V3W4N7 (P3m1) (-0.8% uniaxial strain along [0001]) was studied in DFT (r2SCAN), where its average transverse strain equals 0.192 %.
Within HSE06@PBE, ordered AlP0.5Sb0.5 (P3m1) (-1% uniaxial deformation along [11-20]) is found to have a calculated band gap of 0.85 eV.
WMo2Si6 (C222) (+1% biaxial strain in the (010) plane) was studied in PET-OMat-S (machine-learned potential), where its total energy per atom referenced to zero strain equals 3.603 meV/atom and its mean biaxial stress (tension positive) equals 4.279 GPa.
Within DFT (r2SCAN), Ba2CoSi2O7 (P-42_1m) is found to have a maximum site-projected spin moment of 2.670 μ_B.
VSn2 (P6422) was studied in DFT-PBE, where its total magnetic moment per atom equals 0.21 Bohr magnetons per atom.
KNaAl2Te4 (I422) (uniaxially strained by +3% along [001], zero transverse strain) was studied in PET-OMAD-S (machine-learned potential), where its lowest Γ-point phonon frequency excluding acoustic modes (imaginary reported as negative) equals 50.76 cm-1.
Within PBE+U, Ba5ZrV4O15 (P1) is found to have a total magnetic moment per atom of 0.16 Bohr magnetons per atom.
Within DFT-PBEsol, cubic dipotassium hexabromoosmate (+2% uniaxial deformation along [001]) is found to have a total magnetic moment per atom of 0.22 Bohr magnetons per atom.
RbPb2PBr2 (P-6m2) (+1% equibiaxial strain in (0001)) was studied in PET-MAD-S 1.6 (machine-learned potential), where its volume equals 32.7 Å³/atom.
Hf2TaNbN4 (P-6m2) was studied in DFT-PBEsol, where its ΔEf equals -1.60 eV atom⁻¹.
Within DFT (LDA), Ga3Al3N2P4 (Cm) (+0.8% biaxial strain in the (010) plane) is found to have a length of lattice vector a of 13.44 Å, a length of lattice vector b of 3.583 Å, a unit-cell parameter c of 8.687 Å, a ρ of 3.655 g/cm³, an avg. NN distance rNN of 2.101 Å and a minimum first-shell coordination distance d_min of P of 2.252 Å.
Within DFT-PBEsol, Li2SbNbO6 (R-3) is found to have a volume of 10.5 Å³/atom.
ordered Sn1.5Si0.5C (P3m1) (+2.4% equibiaxial strain in (0001)) was studied in r2SCAN+rVV10, where its volume equals 19.6 Å³/atom.
Within DFT-PBEsol, rocksalt magnesium telluride (remark: without LO-TO splitting) is found to have a highest optical phonon frequency at Γ of 157 cm-1. As measured, MgTe (phase not stated) has a zone-centre TO phonon of 235 cm⁻¹ (300 K, Raman spectroscopy).
Within WC, LaTi2SbO6 (Cm) (remark: doubtful: it includes the strain energy of another functional's geometry) is found to have a ΔEf of -2.67 eV atom⁻¹.
Within SevenNet-0 (machine-learned potential), Al3SbAs2 (P3m1) (on the lattice of Ga3SbAs2) is found to have a compression modulus of 57 GPa.
ordered Ge0.75Si0.25 (P3m1) (+2.4% equibiaxial strain in (0001)) was studied in GFN1-xTB (tight binding), where its total energy per atom referenced to zero strain equals 12.49 meV/atom and its mean biaxial stress (tension positive) equals 3.338 GPa.
A two-dimensional crystal of Bi2Sb4Se6Te3 (biaxial in-plane strain ε = +2.4%) was studied in PET-OMat-S (machine-learned potential), where its total energy per atom referenced to zero strain equals 7.680 meV/atom and its mean in-plane stress (σxx + σyy)/2 (negative in compression) equals 1.602 N/m.
Within DFT (LDA), a sheet of YCI (+1.5% uniaxial strain in its plane, at right angles to a shortest lattice vector) is found to have a work function Φ of 4.69 eV.
TiWSi4 (F222) (-1.6% equibiaxial strain in (001)) was studied in PET-OMAD-S (machine-learned potential), where its volume equals 13.2 Å³/atom.
Within SevenNet-l3i5 (machine-learned potential), Sc6TeSe5 (P3m1) (remark: doubtful: it includes the strain energy of another functional's geometry) is found to have a ΔEf of -1.38 eV atom⁻¹.
BaSrNb2O6 (P4/mmm) was studied in MACE-MPA-0 (machine-learned potential), where its isotropic shear modulus μ (Hill approximation) equals 71.76 GPa, its Hill Young's modulus EH equals 187.7 GPa, its C11 equals 255.3 GPa, its C12 equals 142.6 GPa, its C13 equals 88.62 GPa and its C33 equals 312.7 GPa.
W2Mo2S7Se (P3m1) was studied in GFN1-xTB (tight binding), where its conduction-band effective mass equals 0.88 m₀.
Within GFN1-xTB (tight binding), B3NPAs (Cm) is found to have a vL (polycrystal) of 9.410 km/s, a transverse sound velocity vt of the polycrystalline aggregate of 5.324 km/s and a Debye temperature derived from elastic moduli of 808.7 K.
diamond-cubic germanium was studied in DFT-PBE (remark: without LO-TO splitting), where its highest optical phonon frequency at Γ equals 277 cm-1. When it is measured, the highest zone-centre phonon is 301 cm⁻¹ (diamond type, Raman scattering).
Within DFT-PBE, VNbO4 (Cmmm) (+0.5% equibiaxial strain in (001)) is found to have a total magnetic moment per atom of 0.31 Bohr magnetons per atom.
ordered GaSe0.5S0.5 (P-6m2) was studied in PBE+D3 (remark: doubtful: it includes the strain energy of another functional's geometry), where its ΔEf equals -0.66 eV atom⁻¹.
Within r2SCAN+rVV10, BN (Fmm2) is found to have a calculated minimum direct band gap of 5.178 eV. Experiment gives BN (hexagonal (layered), P63/mmc) a smallest direct gap of 6.42 eV (film, 300 K, photocurrent excitation spectroscopy).
MoSSe (P-6m2) was studied in PBE+SOC, where its calculated minimum direct band gap equals 0.751 eV.
Within HSE06@PBE, MgGeO3 (I4/mcm) is found to have a calculated band gap of 3.74 eV. In the lab, MgGeO3 (Pbca) shows an optical gap of 5.68 eV (polycrystal, 295 K, diffuse reflectance).
YIr2Si2 (I4/mmm) (at 6 GPa) was studied in SevenNet-0 (machine-learned potential) (remark: without LO-TO splitting), where its highest optical phonon frequency at Γ equals 450 cm-1.
ordered Sn0.5Si0.5O2 (C2) (+2% uniaxial deformation along [001]) was studied in MS2, where its conduction-band effective mass equals 0.63 m₀.